First-principles data

1. TiCu3 [P4/mmm]: PBEsol+DMFT largest local d moment surviving at long times in the paramagnet 0.777 μB, max. d-shell μ$_{inst}$ 1.785 μB, mass enhancement m*/m 1.455
2. Be$_{2}$SeTe [No. 122]: LDA Debye characteristic temperature from elastic data 391.2 K
3. La2S2Se [Immm]: r²SCAN E$_{form}$ -2.42 eV atom⁻¹
4. spinel cadmium indium oxide, uniaxial strain ε = -1% along [001]: PBE0 calculated E$_{g}$ 3.25 eV
5. Ag [Fm-3m]: WC average volume per atom 16.9 Å³/atom; vs measured: volume = 16.87 Å³/atom (diffraction)
6. InGaSb2 [I-42d]: r²SCAN E$_{form}$ -0.23 eV atom⁻¹
7. Y$_{2}$Ni$_{2}$GeSi [No. 187], at the lattice parameters of La$_{2}$Ni$_{2}$GeSi: PBEsol (remark: without LO-TO splitting) maximum zone-center phonon frequency (no LO-TO splitting) 305 1/cm
8. Mo$_{2}$WRu$_{3}$Ni$_{6}$ [No. 12], -3.6% equibiaxial strain in (001), other strain components zero: rev-vdW-DF2 calculated E$_{g}$ 0.00 eV
9. CrAu$_{2}$Pd [No. 123]: LDA average volume per atom 15.2 Å³/atom
10. WMoS$_{4}$ [No. 187], uniaxial strain ε = -1% along [11$\bar{2}$0]: BEEF-vdW E$_{strained}$ − E$_{unstrained}$ 1.305 meV atom⁻¹, uniaxial stress (tension positive) -2.037 GPa
11. titanium orthosilicate [No. 65]: PBEsol lowest zone-centre optic mode frequency (negative when imaginary) 80.93 1/cm
12. Sc$_{2}$CrAuC [No. 123], at 4 gigapascals: r²SCAN average volume per atom 15.6 Å³/atom
13. ScSb$_{3}$Se$_{2}$Te$_{4}$ [No. 6]: HSE06+D3(BJ) calculated E$_{g}$ 0.82 eV
14. Ru$_{3}$Si [No. 225]: LAK calculated E$_{g}$ 0.00 eV
15. Ga2Al2AsSb3 [P3m1]: optPBE-vdW average volume per atom 28.9 Å³/atom
16. Sr$_{2}$Ca$_{2}$Pb$_{2}$P$_{2}$BiSb [No. 8]: PBEsol (remark: without LO-TO splitting) maximum zone-center phonon frequency (no LO-TO splitting) 242 1/cm